Crystal & Symmetry & System & Theory & Remark & Volume [Å³ per atom] & experimental value \\
\hline
SnGe & P-6m2 & +1.5% uniaxial strain along [0001] & DFT (r2SCAN) & - & 29 & - \\
CsAgPo & P4/nmm & +3% (001) biaxial strain & DFT-PBEsol & - & 37 & - \\
NiCu3Ga2 & P-3m1 & - & OFR2 & - & 12 & - \\
ordered GaP0.5As0.5 & P3m1 & +0.5% (0001) biaxial strain & DFT (r2SCAN) & - & 22 & - \\
Ta & Im-3m & -1% biaxial strain in the (111) plane & DFT (LDA) & - & 17 & unstrained Ta (Im-3m): volume 18.06 Å³/atom (diffraction) \\
In3Ga3Sb2P4 & Cm & -1.6% biaxial strain in the (001) plane & DFT-PBEsol & - & 25 & - \\
LaAsS2 & Cm & - & PET-MAD-S 1.6+D3(BJ) (machine-learned potential) & - & 30 & - \\
ZnS & P63mc & +0.5% uniaxial strain along [1-100] & DFT (r2SCAN) & - & 20 & unstrained ZnS (16-layer polytype, P63mc): volume 19.78 Å³/atom (diffraction) \\
SrPbSSe & P4/mmm & - & PET-MAD-S 1.6 (machine-learned potential) & - & 29 & - \\
ordered Mg0.5Zn0.5S & P-4m2 & - & PET-MAD-S 1.6 (machine-learned potential) & - & 21 & - \\
Hf2GaO & Cm & - & MACE-MPA-0 (machine-learned potential) & doubtful: it relaxed to a cell whose proportions differ from the given one's by over 8% & 16 & - \\
Nb2Sn & Fmmm & - & optB88-vdW & - & 20 & - \\
AgCd2AlSe4 & I-42m & - & hybrid DFT (HSE06) & - & 27 & - \\
Cu2Sn2AsBiSb2 & C2 & - & DFT (LDA) & doubtful: it relaxed to a cell whose proportions differ from the given one's by over 8% & 27 & - \\
ScAgSe2 & R3m & uniaxial strain ε = -1.5% along [0001] & PET-OMat-S+D3(BJ) (machine-learned potential) & - & 23 & - \\
β-Lu2Si2O7 & - & - & DFT (LDA) & - & 12 & volume 12.51 Å³/atom (293 K, diffraction) \\
BaTl2S2Se2 & Cccm & - & MACE-MPA-0 (machine-learned potential) & - & 32 & - \\
BaIr2P2 & I4/mmm & - & rev-vdW-DF2 & - & 20 & volume 19.58 Å³/atom (diffraction) \\
Sr2CaO3 & P-3m1 & - & DFT-PBEsol & - & 16 & - \\
ZrP & Fm-3m & - & rSCAN & - & 18 & volume 18.30 Å³/atom (diffraction) \\
Hf4RhZn & P4/mmm & - & optB86b-vdW & - & 19 & - \\
ordered Y2As0.5Sb0.5Bi & Cmmm & - & DFT-PBEsol & - & 28 & - \\
ordered In0.25Ga0.75N & Pm & - & hybrid DFT (HSE06) & - & 12 & - \\
B6AsP3Sb2 & P1 & - & DFT (r2SCAN) & - & 14 & - \\
SnZn4Se5 & I-4 & - & MACE-MPA-0 (machine-learned potential) & - & 26 & - \\
LiSO3F & C2/m & -1.5% (001) biaxial strain & CHGNet 0.3.0+D3(BJ) (machine-learned potential) & - & 12 & unstrained LiSO3F (C2/m): volume 13.50 Å³/atom (diffraction) \\
ThCr2Si2-type LaCo2P2 & I4/mmm & 6 GPa & AM05 & doubtful: it relaxed to a cell whose proportions differ from the given one's by over 8% & 14 & - \\
PSeCl & R3m & - & r2SCAN+D3(BJ) & - & 22 & - \\
HfZn & P4/nmm & - & hybrid DFT (HSE06) & - & 19 & - \\
B7N2P4As & R3m & - & DFT (r2SCAN) & - & 10 & - \\
AgRb2GaF6 & P-3m1 & - & DFT (r2SCAN) & - & 19 & - \\
ordered Nb0.5Ta0.5Mo2 & Cmm2 & - & DFT-PBEsol & - & 16 & - \\